Simulation summary

At the LDA level, orthorhombic Sn2NiAg5 [Pmm2, #25] (ε_[100] = +2%, uniaxial) shows a volume of 16.7 Å3/atom.
According to LDA, Bi3SbSe3Te3 [Cm] (+2% biaxial strain in the (001) plane) has a volume of 30.4 Å3/atom.
At the PBE level, body-centered cubic Ru shows a volume of 14.2 Å3/atom. When Ru (P63/mmc) is measured, the volume is 13.57 Å³/atom (diffraction).
At the PET-OMAD-S+D3(BJ) (machine-learned potential) level, hexagonal MoSSe [P-6m2, #187] (at p = 2 GPa) shows a volume of 17.0 Å3/atom.
According to PBE+D3(BJ), rhombohedral Bi2Te3 [R-3m, #166] has a volume of 33.4 Å3/atom. Experiment gives it a volume of 33.95 Å³/atom (diffraction).
At the PBEsol level, tetragonal ordered InAs0.6Sb0.4 [I-4m2, #119] ((001)-plane biaxial strain: -0.8%) shows a volume of 30.5 Å3/atom.
At the RPBE level, trigonal ordered Sn0.5Ge0.25Si0.25 [P3m1, #156] (at p = 1.5 GPa) shows a volume of 28.9 Å3/atom.
According to MACE-MPA-0 (machine-learned potential), B1 LaAs has a volume of 29.8 Å3/atom. As measured, LaAs (Fm-3m) has a volume of 29.09 Å³/atom (diffraction).
According to PBEsol, tetragonal Ga4Pt4YLa [P4mm, #99] ((001)-plane biaxial strain: +1%) has a volume of 18.6 Å3/atom.
At the PBE level, trigonal Ga8N5P3 [P3m1, #156] shows a volume of 14.9 Å3/atom.
According to LDA, BaAgAs [P63/mmc] has a volume of 26.0 Å3/atom. In experiments on BaAgAs (P63/mmc), the volume is 27.32 Å³/atom (diffraction).
At the PBE level, hexagonal PbGe3 [P-6m2, #187] shows a volume of 28.4 Å3/atom.
At the rev-vdW-DF2 level, orthorhombic ordered RbSrCl1.5I1.5 [Pmmm, #47] shows a volume of 43.8 Å3/atom.
According to PBE, Ta2W3N5 [P-6m2] has a volume of 10.6 Å3/atom.
At the PET-OMat-S (machine-learned potential) level, orthorhombic Ga3Au [Amm2, #38] ((001)-plane biaxial strain: +3%) shows a volume of 19.3 Å3/atom.
According to PBEsol, orthorhombic VHfSe4 [Cmmm, #65] has a volume of 22.8 Å3/atom.
According to PBE, tetragonal Zn3AuNi3Pt [P-4m2, #115] ((100)-plane biaxial strain: +1.6%) has a volume of 13.5 Å3/atom.
At the PBE level, orthorhombic Sn7Ni2Nd3 [Cmmm, #65] shows a volume of 24.4 Å3/atom.
According to MACE-MPA-0+D3(BJ) (machine-learned potential), rhombohedral ordered ScGa0.5Al0.5O3 [R3, #146] has a volume of 10.3 Å3/atom.
At the PET-MAD-S 1.6 (machine-learned potential) level, monoclinic ordered YSc0.75In0.25N2 [P2/m, #10] shows a volume of 13.2 Å3/atom.
According to PBE+D3(BJ), Mo2Se3Te [P3m1] (+1.6% biaxial strain in the (0001) plane) has a volume of 21.3 Å3/atom.
At the PBE level, hexagonal Cu5Co3Ru2 [P-6m2, #187] ((10-10)-plane biaxial strain: +2%) shows a volume of 12.5 Å3/atom.
According to PBE+U, orthorhombic PdEuSb [Pnma, #62] has a volume of 24.7 Å3/atom.
At the PBEsol level, orthorhombic SnHfS4 [Cmmm, #65] ((001)-plane biaxial strain: -0.75%) shows a volume of 22.3 Å3/atom.
According to LDA, monoclinic ordered Hf0.5Zr0.5O2 [Pc, #7] has a volume of 10.9 Å3/atom.
According to MACE-MPA-0 (machine-learned potential), trigonal Nb2Ti4CN5 [P-3m1, #164] has a volume of 10.0 Å3/atom.
At the LDA level, CuSbCl4 [P2/m] shows a volume of 22.3 Å3/atom.
According to PBEsol, zinc-blende GaAs has a volume of 22.7 Å3/atom. As measured, it has a volume of 22.59 Å³/atom (diffraction).
According to PBEsol, hexagonal Ru2Ta4C3N3 [P-62m, #189] ((10-10)-plane biaxial strain: +1.5%) has a volume of 10.7 Å3/atom.
At the SevenNet-0 (machine-learned potential) level, lonsdaleite (C) ((0001)-plane biaxial strain: -0.8%) shows a volume of 5.6 Å3/atom. In experiments on unstrained C (P63/mmc), the volume is 5.66 Å³/atom (diffraction).
According to MACE-MPA-0 (machine-learned potential), trigonal ZnSn3S4 [P3m1, #156] has a volume of 31.9 Å3/atom.
At the PBE+D3(BJ) level, trigonal ordered In0.75Ga0.25Se0.5S0.5 [P3m1, #156] ((0001)-plane biaxial strain: -2.4%) shows a volume of 25.6 Å3/atom.